DFT results

formula & symmetry & case & measured & theory & remark & result \\
\hline
NiCo$_2$Ge$_2$ & P4/mbm & P = 20 GPa & - & LAK & - & calculated bandgap energy 0.0 eV \\
TaMn$_2$Ga & P4/mmm & - & - & HSE06 hybrid DFT & - & magnetic moment 1.3 μB/atom \\
NbAu$_2$ & P6/mmm & ε$_{biax}$ = +1% in the (0001) plane & unstrained NbAu2 (P6/mmm): volume 16.69 Å³/atom (diffraction) & PET-OMAD-S (machine-learned potential) & - & cell volume per atom 17 Å³ per atom \\
antiperovskite FeCo$_3$N & - & - & - & r2SCAN+SOC & - & calculated bandgap energy 0.0 eV \\
Zn$_3$Sn$_2$Se$_2$Te$_3$ & C2/m & - & - & DFT (PBEsol) & - & theoretical density 6.683 g/cc; average nearest-neighbor distance 2.691 Å; cell length a 13.54 Å; lattice parameter b 4.117 Å; c-axis lattice parameter 10.19 Å; cell angle beta (conventional cell) 121.5 deg \\
Pb$_6$SiGeO$_2$ & P4/mmm & using the Ca$_6$SiGeO$_2$ cell parameters & - & r2SCAN meta-GGA & - & bulk modulus K 120 GPa \\
Cs$_2$HgPo$_2$ & C2/m & - & - & DFT (PBEsol) & - & cell length a 16.88 Å; lattice parameter b 5.842 Å; c-axis lattice parameter 5.287 Å; theoretical density 5.729 g/cc; average nearest-neighbor distance 3.207 Å; cell angle beta (conventional cell) 100.5 deg \\
NbS & P4/nmm & - & - & RPA@r2SCAN & - & heat of formation -1.0 eV atom⁻¹ \\
Ge2H6O2S & Cmcm & -2.25% uniaxial strain along [010] & - & DD-r2SCANH & - & calculated bandgap energy 5.8 eV \\
AgAlGeS4 & C2 & - & - & DFT (PBEsol) & doubtful & hole effective mass m$_h$* harmonically averaged over directions 1.890 m_0 \\
SrCoHgGa$_2$ & P4/mmm & - & - & HSE03 & - & N(E) within ~0.2 eV of E$_F$ 0.464 states/eV per atom \\
MnZn$_{13}$ & C2/m & - & - & DFT (PBEsol) & - & average nearest-neighbor distance at the 12-coordinate Mn site 2.549 Å \\
PbAg$_2$C$_2$O$_6$ & P-3 & using the CaAg$_2$C$_2$O$_6$ cell parameters & - & DFT-LDA & - & hole effective mass m$_h$* harmonically averaged over directions 3.208 m_0 \\
Cu$_7$S$_5$SeTe & R3m & P = 12 GPa & - & MS-PBEl & - & calculated bandgap energy 0.0 eV \\
Nb$_4$W$_2$CoAg & R-3m & - & - & HSE06 hybrid DFT & doubtful: it includes the strain energy of another functional's geometry & heat of formation 0.1 eV atom⁻¹ \\
Co2NiAl4 & R-3m & - & - & DFT (PBEsol) & - & bulk modulus K 156 GPa \\
ScMn$_2$B$_6$ & Immm & in the ferromagnetic phase & - & LAK & - & calculated bandgap energy 0.0 eV \\
Rb$_2$CaZn$_2$S$_4$ & C2/m & - & - & HSE06 hybrid DFT & - & calculated E$_g$^dir 3.633 eV \\
Nb3VO10 & Pm & - & - & r2SCAN meta-GGA & - & cell length a 3.996 Å; lattice parameter b 3.763 Å; c-axis lattice parameter 12.62 Å; theoretical density 4.282 g/cc; average nearest-neighbor distance 1.808 Å; cell angle beta (conventional cell) 90.09 deg \\
Nb2MnFeIr2Al2 & P-4m2 & -0.75% biaxial strain in the (001) plane & - & DFT (PBEsol) & - & N(E) within ~0.2 eV of E$_F$ 0.279 states/eV per atom; electron spin polarization in an energy window around E$_F$ 66.05 %; highest spin moment of any atom 1.202 μB; energy relative to the unstrained structure 1.768 meV/atom; average in-plane stress (σ$_{xx}$ + σ$_{yy}$)/2 (tensile > 0) -2.468 GPa \\
C$_2$H$_6$Cl$_5$SeTa & Cmc2$_1$ & - & - & rVV10 & doubtful & conduction-band effective mass 4.30 m_0 \\
Zr6CuTe2 & P-62m & - & - & r2SCAN meta-GGA & - & cell volume per atom 22 Å³ per atom \\
Ba2ZnO3 & Immm & - & - & PBEsol+D3(BJ) & - & conduction-band effective mass 0.54 m_0 \\
Pt3Fe2Ni2 & Imm2 & at 15 GPa & - & DFT (PBEsol) & - & cell volume per atom 12 Å³ per atom \\
AgHg$_2$InSe$_2$S$_2$ & P1 & - & - & DFT (PBEsol) & - & heat of formation -0.3 eV atom⁻¹ \\
C$_4$H$_{10}$N$_4$Se$_2$ & P-1 & P = 4 GPa & - & rev-vdW-DF2 & - & conduction-band effective mass 2.22 m_0 \\
ZrCu$_2$Sn & P6$_3$/mmc & ε$_{biax}$ = -3.6% in the (0001) plane & - & DFT-LDA & - & N(E) within ~0.2 eV of E$_F$ 0.184 states/eV per atom \\
LaCoC2 & P41 & - & - & PET-OMat-S (machine-learned potential) & - & cell volume per atom 14 Å³ per atom \\
AgAlSiTe$_4$ & I-4 & +2.4% uniaxial deformation along [001] & - & HSE06 hybrid DFT & - & calculated E$_g$^dir 2.413 eV; hole effective mass m$_h$* harmonically averaged over directions 0.332 m_0; energy relative to the unstrained structure 1.591 meV/atom; σ (uniaxial, tension positive) 0.707 GPa \\
Co$_3$PtSe$_4$S$_4$ & C2/m & using the Co$_3$NiSe$_4$S$_4$ cell parameters & - & HSE06 hybrid DFT & - & N(E) within ~0.4 eV of E$_F$ 0.338 states/eV per atom \\
ThRhAs & F-43m & - & - & DFT (PBEsol) & - & polycrystalline shear modulus in the Voigt-Reuss-Hill approximation 32.39 GPa; VRH Young's modulus 89.92 GPa; C$_{11}$ 200.4 GPa; C$_{12}$ 100.3 GPa; C$_{44}$ 24.04 GPa \\
c-BN & - & - & band gap 6.4 eV (cubic) & HSE06@PBE & - & calculated bandgap energy 5.9 eV \\